* CaZn in No. 221: PET-OMAD-S (machine-learned potential) atomic volume 23.5 Å3/atom
* tetragonal BaMoO₄: DFT (r2SCAN) atomic volume 16.7 Å3/atom [lab value: volume = 16.67 Å³/atom (298 K, diffraction)]
* C₈H₆O₄S₂W in No. 2, pressure: 1 GPa: rev-vdW-DF2 CBM effective mass 2.94 m_0
* GaNbO₄ in No. 30: mBEEF (remark: doubtful) directionally averaged hole effective mass (harmonic mean) 2.473 m_0
* HfTa2SiC4 in P3m1: PET-MAD-S 1.6 (machine-learned potential) lowest q = 0 optical phonon frequency ν_opt (minus sign if imaginary) 74.30 cm⁻¹
* CrAu3 in I4/mmm: mBEEF net magnetic moment μ 1.07 μB per atom
* ScPtAuAl in No. 216: DFT (r2SCAN) density ρ 11.48 g/cm³, mean nearest-neighbour (NN) spacing 2.793 Å, a 6.451 Å, mean distance between the gold site and the 8 closest atoms 2.793 Å
* TlRhCrO₆ in No. 149: DFT (PBEsol) formation energy per atom -1.12 eV/atom
* Y₅Sc₃As₂P₆ in No. 166: DFT (PBEsol) formation energy per atom -1.58 eV/atom
* Hf₂ZrSnO₈ in No. 111: DFT (PBEsol) median of the optical transition energies 8.376 eV
* LuCo2Ga2 in I4/mmm: PET-OMat-S (machine-learned potential) formation energy per atom -0.39 eV/atom
* Na4CdAs2 in R-3m, -1.2% biaxial strain in the (0001) plane: DFT (PBEsol) atomic volume 27.5 Å3/atom